First-principles data

Calculations on ScVGaAs (Pmn21) (at 8 GPa) with PBEsol yield a distance from arsenic to the furthest atom in its first coordination sphere of 3.164 Å and a relative volume change of -5.600 %.
Calculations on MgNaAs (P4/nmm) with PBEsol (remark: doubtful) yield an average ε_∞ of 8.236.
With LDA, we obtain for MoAl2 (P4/mmm) (-1.5% biaxial strain in the (001) plane) an electronic DOS in a window of about ±0.2 eV centered on the Fermi energy of 0.504 states/eV per atom and a Fermi-surface average of v_F of 4.420 10⁵ m/s.
With PBEsol, we obtain for rock-salt protactinium monocarbide a lattice parameter a of 5.030 Å, a D_calc of 12.68 g/cm^3 and an average nearest-neighbour interatomic distance of 2.515 Å. As measured, PaC (Fm-3m) has a = 5.057 Å.
With PBE, we obtain for Ag5CuSn2 (Pmm2) (+4.5% shear strain between [010] and [100]) an average nearest-neighbour interatomic distance of 2.900 Å, a shortest Ag nearest-neighbour distance of 2.871 Å and a distance from silver to the furthest atom in its first coordination sphere of 3.076 Å.
With MACE-MPA-0 (machine-learned potential), we obtain for tantalum carbide (P6_3/mmc) a Hill shear modulus of 67.85 GPa, an E_VRH of 188.5 GPa, a c11 of 348.2 GPa, a c12 of 307.8 GPa, a c13 of 158.3 GPa and a c33 of 622.5 GPa. Measurements on TaC (Fm-3m) find a shear modulus of 221 GPa and a Young's modulus of 560 GPa.
With PBE, we obtain for Sn2HfSiO8 (Pmmm) (biaxially strained by -2% in the (001) plane) a direction-averaged hole mass m_h (harmonic mean) of 2.241 mₑ.
Calculations on a two-dimensional crystal of H2ZnO2 (biaxial in-plane strain ε = +2%) with PBE+D3 yield a lowest zone-center optical phonon frequency (negative if imaginary) of 200.5 1/cm.
Calculations on hcp magnesium (biaxially strained by -2% in the (0001) plane) with PBEsol (remark: without LO-TO splitting) yield an ω_max(Γ) of 258 1/cm. In the lab, unstrained Mg (hcp, P63/mmc) shows a highest zone-centre phonon of 7.23 THz (290 K, Γ3+ mode, from force-constant fit to measured phonon data).
With PBEsol, we obtain for cobalt trifluoride (Pm-3m) (remark: doubtful) an electronic DOS in a window of about ±0.4 eV centered on the Fermi energy of 0.892 states/eV per atom and a spin polarisation near the Fermi level of -65.92 %.
Calculations on Sn2AgCo (P-3m1) with MACE-MPA-0 (machine-learned potential) yield a Hill shear modulus of 32.90 GPa, an E_VRH of 86.18 GPa, a c11 of 112.2 GPa, a c12 of 55.13 GPa, a c13 of 51.84 GPa and a c33 of 139.5 GPa.
With PBEsol, we obtain for PbZnTe2 (P-4m2) (remark: without LO-TO splitting) an ω_max(Γ) of 158 1/cm.
Calculations on Nb3MoN4 (P-6m2) with PET-OMat-S (machine-learned potential) yield a c44 of 181.9 GPa.
With HSE06@PBE, we obtain for Ga2InP2As (Imm2) (-2.4% uniaxial deformation along [100]) a calculated direct gap E_g,dir of 1.413 eV.
With HSEsol, we obtain for baddeleyite-type TaNO a calculated direct gap E_g,dir of 3.261 eV. When it is measured, the smallest direct gap is 2.67 eV (powder, optical).
With PBE+D3(BJ), we obtain for TiZrS2Se2 (Pm) a lattice parameter a of 5.781 Å, a cell parameter along the b axis of 3.556 Å, a c-axis length of 6.160 Å, a D_calc of 4.735 g/cm^3, an average nearest-neighbour interatomic distance of 2.494 Å and a β angle of the conventional unit cell of 90.11 °.